With PBEsol+D3, we obtain for AsB4P2Sb (P3m1, No. 156) a volume of 13.4 Å³ per atom.

Calculations on F6Fr2NaTl (Fm-3m, No. 225) with DFT (r2SCAN) yield a volume of 18.9 Å³ per atom.

With DFT (r2SCAN), we obtain for VNi (P21/m) a volume of 11.6 Å³ per atom.

With PET-MAD-S 1.6 (machine-learned potential), we obtain for ordered CaHg0.5Zn0.5Te2 (R3m, No. 160) a volume of 37.7 Å³ per atom.

Calculations on Bi2S2BrCl (Pmm2) with r2SCAN+D4+SOC yield a volume of 29.5 Å³ per atom.

With GFN1-xTB (tight binding), we obtain for Ga4NP3 (R3m, No. 160) a volume of 20.3 Å³ per atom.

With DFT (LDA), we obtain for NiAs-type ScTe (P63/mmc, No. 194) (+3% uniaxial strain along [11-20]) a volume of 24.3 Å³ per atom.

Calculations on BaBi2Se4 (R-3m, No. 166) with r2SCAN+rVV10 yield a volume of 30.8 Å³ per atom.

Calculations on HfSbSc (P4/nmm, No. 129) with HSEsol+SOC yield a volume of 22.2 Å³ per atom.

Calculations on In2S3 (R-3m, No. 166) with DFT (LDA) yield a volume of 21.2 Å³ per atom. When In2S3 (R-3c) is measured, the volume is 21.83 Å³/atom (diffraction).

Calculations on CdPSeTe2 (C2/m, No. 12) with rVV10 yield a volume of 29.8 Å³ per atom.

Calculations on Al3As5BGa (R3m, No. 160) (+1.5% biaxial strain in the (0001) plane) with PET-MAD-S 1.6 (machine-learned potential) yield a volume of 21.6 Å³ per atom.

With DFT-PBEsol, we obtain for wurtzite CdS (P63mc, No. 186) a volume of 24.8 Å³ per atom. In the lab, CdS (P63mc) shows a volume of 25.12 Å³/atom (diffraction).

Calculations on Cd2Al (P-62m) with HISS yield a volume of 21.2 Å³ per atom.

Calculations on chalcopyrite As2SiZn (I-42d, No. 122) with DFT (LDA) yield a volume of 20.8 Å³ per atom.

With DFT-PBEsol, we obtain for Al2In3LaTe6 (Cm, No. 8) a volume of 29.8 Å³ per atom.